Calculated properties

We ran DFT (r2SCAN) on KNaO (P4/nmm) and found that its formation energy from the elements is -1.26 eV per atom. When tetragonal lanthanum orthovanadate (I4_1/amd) is calculated with G0W0 from r2SCAN (with r2SCAN's spin-orbit coupling added), the calculated direct QP gap (G₀W₀+SOC) is 5.26 eV and the lowest direct bandgap relative to the fundamental bandgap (one-shot GW with spin-orbit interaction) is 0.05 eV. When CsCu2PaSe4 (C2/m) (elements: metals) is calculated with DFT (r2SCAN) (remark: another defect is cheaper), the lowest energy change on exchanging the positions of two dissimilar atoms is 2.62 eV. We ran r2SCAN+U on Li2Ni2(SO4)3 (C2/c) and found that its formation energy from the elements is -1.73 eV per atom. We ran hybrid DFT (HSE06) on Ga5IrSi3O15 (P2_1/m) and found that its HSE06 minimum same-k energy spacing from the lowest conduction band to the next near the conduction band minimum (up to 5 eV) is 0.86 eV. We ran DD-RSH-CAM with spin-orbit coupling on Sc2GeSe4 (R-3m) and found that its calculated band gap is 1.72 eV. When Ta3S2 (Aem2) is calculated with r2SCAN+rVV10, the mass density is 11.13 g cm⁻³, the E_coh is 7.13 eV per atom and the electronic density of states at the Fermi level N(EF) is 0.074 per eV per atom. When Ca5Sn2 (Cccm) is calculated with hybrid DFT (HSE06), the calculated band gap is 0.09 eV. Measurements on GaP (F-43m) find a band gap of 2.26 eV (zinc blende, indirect). We ran G0W0 with spin-orbit coupling on gallium monophosphide and found that its calculated band gap is 2.38 eV. We ran DFT (PBEsol) on Li2CoNiAl4 (P4/mmm) and found that its bulk modulus B is 82 GPa. We ran r2SCAN+rVV10 on Cs2NiTeS2 (P2_1/m) and found that its V/N is 32.3 Å^3/atom. We ran DFT (r2SCAN) on Pd4ZnIn3 (P4/mmm) and found that its CH3 adsorption energy using the regularized-restored SCAN (r²SCAN) functional is 1.04 eV. When WSi (Pnma) is calculated with DFT (r2SCAN), the magnetization M is 0.00 Bohr magnetons per atom. We ran DFT (r2SCAN) on selenious anhydride (Pmc2_1) and found that its ion-clamped dielectric constant (r²SCAN) is 3.77. When the (10-10) surface of Mo5N3 (P63/mmc) is calculated with DFT (r2SCAN), the E_surf is 2.60 J/m². When Se16O31 (P1) is calculated with r2SCAN+rVV10, the formation energy from the elements is -0.72 eV per atom. When TiTaS (Pmmn) is calculated with DFT (r2SCAN), the mass density is 9.04 g cm⁻³, the E_coh is 6.20 eV per atom and the electronic density of states at the Fermi level N(EF) is 0.585 per eV per atom. We ran hybrid DFT (HSE06) on Li4NiHfO6 (C2) and found that its calculated band gap is 2.88 eV. We ran DFT (r2SCAN) on NiCu4Ge (P4/nmm) (remark: the magnetic order is undecided) and found that its magnetization M is 0.00 Bohr magnetons per atom. When delafossite AgInO2 (R-3m) is calculated with DFT (r2SCAN), the bulk modulus B is 127 GPa. We ran DFT (r2SCAN) on ZrSiSb (P4/nmm) and found that its magnetization M is 0.00 Bohr magnetons per atom. When RbGd2AlTa2O10 (C2/c) is calculated with r2SCAN+rVV10, the formation energy from the elements is -3.37 eV per atom. In the lab, Al4C3 (R-3m) shows a band gap of 2.3 eV (single crystal, optical absorption). We ran DFT (r2SCAN) on rhombohedral tetraaluminium tricarbide and found that its calculated band gap is 1.69 eV. We ran DFT (r2SCAN) on Rb2PdGeO4 (001) (P-1) and found that its E_surf is 0.63 J/m². We ran DFT (r2SCAN) on Li2MgAl20 (I4mm) and found that its V/N is 16.3 Å^3/atom. When ErAgSn (P63mc) is calculated with DFT (r2SCAN), the bulk modulus B is 81 GPa. We ran DFT (PBEsol) on Rh2InGe2 (P-3m1) and found that its magnetization M is 0.00 Bohr magnetons per atom. We ran r2SCAN+rVV10 on Sr32Te31 (Pm-3m) (non-spin-polarized) and found that its mass density is 4.75 g cm⁻³ and its E_coh is 4.22 eV per atom. We ran hybrid DFT (HSE06) on fluorite-type mercury difluoride and found that its calculated band gap is 2.90 eV. When PbSn7Te8 (R3m) is calculated with hybrid DFT (HSE06), the calculated band gap is 0.44 eV. When half-Heusler MgAuSn is calculated with DFT (r2SCAN), the modulus of rigidity is 30 GPa and the E is 80 GPa. When Ti3SbN (Pm-3m) is calculated with DFT (r2SCAN), the formation energy from the elements is -0.98 eV per atom.